titanium carbosilicide (P63/mmc) by BLYP → single-crystal elastic constant C33 314 GPa, single-crystal elastic constant C44 125 GPa, single-crystal elastic constant C66 123 GPa
EuGa2Se4 (Fddd) by optB88-vdW → magnetic moment 0.00 μ_B/atom
CsCl-type IrSc by PET-OMat (a learned potential that was trained on PBE), at its own relaxed structure and not DFT's → ΔE_f -1.02 eV atom⁻¹; vs observed: formation enthalpy = -180 kJ/mol (give or take 0.031, by direct synthesis calorimetry)
hauerite (manganese disulphide) by rVV10 → cell volume per atom 14.6 A^3/atom; vs observed: volume = 18.76 Å³/atom (diffraction)
thallium bismuth disulfide (R-3m) by SCAN → cell volume per atom 27.1 A^3/atom; vs observed: volume = 26.59 Å³/atom (295 K, diffraction)
copper diphosphide (P21/c) by optB86b-vdW → ΔE_f -0.13 eV atom⁻¹; vs observed: formation enthalpy = -29 kcal/mol (298 K)
L10 HgPt by vdW-DF-cx → ΔE_f -0.02 eV atom⁻¹
L12 Rh3Ta by SCAN → ΔE_f -0.68 eV atom⁻¹
orthorhombic caesium lead bromide by r²SCAN+rVV10 → a-axis length 8.434 angstrom, b-axis lattice constant 11.736 angstrom, c-axis length 7.909 angstrom; vs observed: a = 8.255, b = 11.759, c = 8.207 Å (diffraction, on the paper's own axes)
chalcopyrite copper gallium ditelluride (I-42d) by OFR2 → ΔE_f -0.30 eV atom⁻¹; vs observed: formation enthalpy = -168.2 kJ/mol, or -0.4358 eV/atom
Heusler SnVNi2 by MS2 → spin contribution to the V magnetic moment 0.91 μB
palmierite-type barium orthovanadate by BEEF-vdW (remark: without LO-TO splitting) → top zone-centre optical mode 832 cm-1
GaZrPd2 (Fm-3m) by BLYP → ΔE_f -0.67 eV atom⁻¹
spinel iron thiochromite (Fd-3m) by BLYP → cell volume per atom 18.4 A^3/atom; vs observed: volume = 17.85 Å³/atom (diffraction)
matlockite-type BaClF (P4/nmm) by r²SCAN+rVV10 → G (polycrystalline average) 22.0 GPa, isotropic Young's modulus 57.6 GPa, orientation-averaged Poisson's ratio 0.308, single-crystal elastic constant C11 81.3 GPa, single-crystal elastic constant C12 28.7 GPa, single-crystal elastic constant C13 40.1 GPa; vs observed: C11 = 71.9 GPa (sound velocities), C12 = 28.2 GPa (sound velocities), C13 = 31.9 GPa (sound velocities)
spinel zinc gallium oxide by revPBE+D3 → cell volume per atom 10.6 A^3/atom
yellow indium monochloride by r²SCAN → a-axis length 12.360 angstrom; vs observed: a = 12.373 Å (β (yellow, cubic))
zinc-blende CdSe (F-43m) by LDA → a-axis length 6.007 angstrom; vs observed: a = 6.08 Å (zincblende, 300 K)
niobium triselenide (P21/m) by revPBE+D3 → B_0 63 GPa
MnP-type nickel monosilicide by PET-OMATPES (a learned potential that was trained on r²SCAN), at its own relaxed structure and not DFT's → ΔE_f -0.47 eV atom⁻¹; vs observed: formation enthalpy = -20.5 kcal/mol (298 K, listed as formation energy)
CoSc2 (I4/mcm) by PBE0 → ΔE_f -0.09 eV atom⁻¹; vs observed: formation enthalpy = -80.2 kJ/mol (give or take 0.02, by direct synthesis calorimetry)
strontium diazide (Fddd) by LDA → ΔE_f -0.48 eV atom⁻¹; vs observed: formation enthalpy = 0.0105 eV/atom
D022 niobium trialuminide by LAK → cell volume per atom 16.0 A^3/atom
titanium(III) oxide chloride (Pmmn) by r²SCAN+D3 → a-axis length 3.356 angstrom, b-axis lattice constant 3.761 angstrom, c-axis length 8.000 angstrom; vs observed: a = 3.365 Å (short in-plane axis, on the paper's own axes)
A15 GaCr3 by B3LYP → ΔE_f -0.01 eV atom⁻¹; vs observed: formation enthalpy = -0.122 eV per atom (give or take 0.019, by high-temperature direct synthesis calorimetry)
perovskite barium zirconium trisulfide by revPBE+D3 → a-axis length 7.058 angstrom, b-axis lattice constant 9.932 angstrom, c-axis length 6.940 angstrom; vs observed: a = 7.061, b = 9.977 Å (distorted perovskite, Pnma setting, powder XRD, on the paper's own axes)
Pb2RbCl5 (P21/c), cell and ions relaxed in r2SCAN+rVV10 by G0W0 and the Bethe-Salpeter equation, for the lowest exciton, which may be dark or indirect (remark: estimated for the indirect exciton, with the direct one at 5.06 eV) → theoretical E_g^opt 4.91 eV; vs observed: band gap = 4.83 eV (monoclinic)
spinel cadmium selenochromite by BEEF-vdW → cell volume per atom 23.5 A^3/atom; vs observed: volume = 22.12 Å³/atom (diffraction)
BaV6O11 (P63/mmc) by SCAN → magnetic moment 0.56 μ_B/atom
GdK3F6 (P21/c) by AM05 (remark: without LO-TO splitting) → top zone-centre optical mode 445 cm-1
Heusler GaNbNi2 (Fm-3m) by PET-OMATPES (a learned potential that was trained on r²SCAN), at its own relaxed structure and not DFT's → ΔE_f -0.33 eV atom⁻¹
Cr3Si (Pm-3n) by r²SCANh → B_0 101 GPa